| formula | symmetry | experiment | functional | remark | ΔH_f [eV per atom] |
|---|---|---|---|---|---|
| Y10Ga3As3 | P-62m | - | DFT-PBEsol | - | -0.88 |
| triclinic ordered Hf₁.₅Zr₀.₅Fe₂Cu | #1 | - | DFT (r2SCAN) | - | 0.12 |
| monoclinic Sr₂AuN | #11 | - | DFT (LDA) | doubtful: it includes the strain energy of another functional's geometry | -0.78 |
| monoclinic InGa₃Al₂Te₆ | #8 | - | r2SCAN+D3(BJ) | - | -0.43 |
| monoclinic Sn₂SiGe₄C | #6 | - | hybrid DFT (HSE06) | doubtful: it includes the strain energy of another functional's geometry | 0.36 |
| tetragonal CoPdP | #129 | - | optB88-vdW | doubtful: it includes the strain energy of another functional's geometry | -0.54 |
| Hf2Se3 | R-3 | - | DFT-PBEsol | - | -1.29 |
| monoclinic Ni₇RhPd₂ | #5 | - | hybrid DFT (HSE06) | - | -0.18 |
| YAgSSe | P21 | - | MS0 | - | -1.39 |
| monoclinic PdPtNi₂SiGe | #11 | - | MACE-MPA-0 (machine-learned potential) | - | -0.53 |
| hexagonal W₆P₅N | #189 | - | DFT-PBEsol | - | -0.34 |
| orthorhombic K₂CrOF₅ | #63 | - | hybrid DFT (HSE06) | - | -2.60 |
| Cu2Bi2O2SSe | P4mm | - | DFT (LDA) | doubtful: it includes the strain energy of another functional's geometry | -0.70 |
| cubic Fe₇InN₂ | #225 | - | DFT (r2SCAN) | - | 0.00 |
| triclinic PtCu₅Ni | #1 | - | hybrid DFT (HSE06) | doubtful: it includes the strain energy of another functional's geometry | -0.05 |
| tetragonal LaAu₂GaSn | #129 | - | r2SCAN+SOC | - | -0.75 |
| tetragonal Zn₂InAl₂ | #139 | - | r2SCAN+SOC | - | 0.08 |
| cubic MgYPt₂ | #225 | - | DFT-PBEsol | - | -0.96 |
| monoclinic ordered Sb₂S₀.₅Se₀.₅Te₂ | #8 | - | rev-vdW-DF2 | - | -0.17 |
| triclinic ordered BeSn₀.₅Si₀.₅SbAs | #1 | - | r2SCAN+SOC | doubtful: it includes the strain energy of another functional's geometry | -0.10 |
| K2S3 | Cmc21 | formation enthalpy = -467 kJ/mol (at 298 K, from a table of recommended values) | hybrid DFT (HSE06) | - | -0.86 |
| rhombohedral Cr₂GaC | #166 | - | SevenNet-0 (machine-learned potential) | - | -0.25 |
| IrCoCu2Al6 | P3m1 | - | SevenNet-l3i5 (machine-learned potential) | - | -0.51 |
| tetragonal Y₂PdGa | #123 | - | DFT (LDA) | doubtful: it includes the strain energy of another functional's geometry | -0.75 |